Computed values

1. Mg4Pd2Sr [P4_2/mnm]: HISS electronic DOS in a window of about ±0.4 eV centered on the Fermi energy 0.352 states/eV per atom
2. Ga4Li4S4SeTe3 [P1]: r²SCAN+SOC (remark: doubtful: it includes the strain energy of another functional's geometry) formation energy per atom -0.99 eV/atom
3. AlN2SiTi4 [P-6m2], neutral antisite N on the Si sublattice (NSi), 32-atom cell, μ_i = μ_i(pure element): r²SCAN+D3(BJ)-ATM defect formation enthalpy ΔH_f 1.02 eV
4. CaO2Zn [Pnma]: DFT-LDA minimum optical phonon frequency ω_min at the Γ point (imaginary modes negative) 86.38 1/cm
5. GaAlBAs3 [Imm2], (100) surface, 7.5 Å film: DFT (r2SCAN) CBM depth below vacuum 4.53 eV
6. silica [Ibam]: DFT (r2SCAN) lattice parameter a 4.849 Å, length of lattice vector b 10.77 Å, unit cell dimension c 8.929 Å
7. CaCuY2 (110) [P4/mmm], 4.9-Å-thick slab: DFT (r2SCAN) vacuum work function 2.94 eV
8. VWTaC3 [P3m1], (11-20) surface, 6.1 Å film: rev-vdW-DF2 (remark: doubtful: it includes the strain energy of another functional's geometry) surface energy per unit area 3.23 J/m^2
9. Cr4Mo (100) [I4/m], 6.5-Å-thick slab: DFT (r2SCAN) surface energy per unit area 3.48 J/m^2
10. InSSbTe2 [Pm], 2D slab, layer count 2: HSEsol (remark: doubtful) valence band maximum below the vacuum level 5.72 eV
11. SeSi3Te3Y8 [R-3m]: DFT (r2SCAN) lattice parameter a 8.375 Å, unit cell dimension c 20.91 Å
12. ZrO2, (110) film, about 7 Å thick, with Se for the outermost O: hybrid DFT (HSE06) valence band maximum below the vacuum level 4.85 eV
13. Hf2S3Se5Zr2 [Pm]: HSE06+D3(BJ) calculated width of the largest electronic gap close to E_F 1.090 eV, calculated occupied-unoccupied gap 1.090 eV
14. CuInS3Sr [Cmcm], As at the S position (AsS) (6-fold site), 1 of 18 replaced: DFT (r2SCAN) lattice parameter a 3.890 Å, length of lattice vector b 12.87 Å, unit cell dimension c 10.11 Å, average bond length at the dopant site (2 nearest neighbors) 2.415 Å, relative variation of the volume per atom 1.123 %
15. AlY (001) [Cmcm], 4.4-Å-thick slab: DFT-LDA (remark: doubtful: it includes the strain energy of another functional's geometry) surface energy per unit area 1.36 J/m^2
16. CdNa2SSe3Si [Cm]: TASK calculated E_g 3.53 eV
17. MgHf2Ir3 [P4/mmm]: MACE-MPA-0 (machine-learned potential) (remark: doubtful: it relaxed to a cell whose proportions differ from the given one's by over 8%) formation energy per atom -0.86 eV/atom
18. AlAs2Ca2GaO2 [Cm]: HISS hole effective mass (harmonic mean over directions) 0.281 m₀
19. CuInSc (10-10) [P-62m], 19.0-Å-thick slab: hybrid DFT (HSE06) (remark: doubtful: it includes the strain energy of another functional's geometry) surface energy per unit area 1.49 J/m^2
20. Cu2MgSi2Sr [P-3m1], neutral H interstitial (H_i), calculated in a cell of 24 atoms: WC electronic DOS in a window of about ±0.4 eV centered on the Fermi energy 0.356 states/eV per atom
21. Nb4Ir3Rh [Pmmm], neutral Ir vacancy (next to 4 Ir and 8 Nb), 32-atom cell: hybrid DFT (HSE06) electronic DOS in a window of about ±0.4 eV centered on the Fermi energy 0.676 states/eV per atom
22. Pt2SrZr2 [I4/mmm], neutral Pt self-interstitial (Pt_i), 25-atom cell, μ_i = μ_i(pure element): vdW-DF3-opt2 (remark: doubtful: it includes the strain energy of another functional's geometry) defect formation enthalpy ΔH_f -0.62 eV
23. Sn3PtS8 [P2/m], sheet, 1 layer: HSE06+D3 calculated E_g 2.59 eV
24. Cd4S2SeTe [Amm2]: PET-OMat-S (machine-learned potential) B_0 44 GPa
25. BiCuSeTe, neutral antisite Se on the Te sublattice (SeTe) in a sheet, calculated in a cell of 32 atoms: DFT-LDA valence band maximum below the vacuum level 5.19 eV
26. As4CaCo4La [P4/mmm]: PBEsol+SOC electronic DOS in a window of about ±0.2 eV centered on the Fermi energy 0.614 states/eV per atom, largest local spin magnetic moment μ_spin 0.651 μB, largest orbital moment magnitude on any atom 0.018 μB
27. titanium ditelluride [P6_3mc], 2D slab, 1 ML: r²SCAN+D3(BJ) vacuum work function 4.92 eV [experimental value: TiTe2 (1T-CdI2 type, P-3m1): work function 5.5 eV ((001) face, very-low-energy electron diffraction)]
28. MoNi2, (001)-oriented slab, film thickness ca. 8 Å, {0001} surface in the underlying hexagonal setting: DFT (r2SCAN) calculated E_g 0.00 eV
29. AgIn2Sr [Cmcm], neutral vacancy on the Ag sublattice (VAg), 32-atom cell, μ_i = μ_i(pure element): PET-OMat-S (machine-learned potential) defect formation enthalpy ΔH_f 0.74 eV
30. KRbSe5 (010) [Cm], 21.0-Å-thick slab: r²SCAN+D3(BJ) surface energy per unit area 0.38 J/m^2
31. As3Mg4 [I-43d], neutral Mg self-interstitial (Mg_i), 56-atom supercell, Mg-rich conditions: DFT (r2SCAN) defect formation enthalpy ΔH_f 0.15 eV
32. C2GeSn [P-4m2]: DFT (PBEsol) volume 13.8 A^3/atom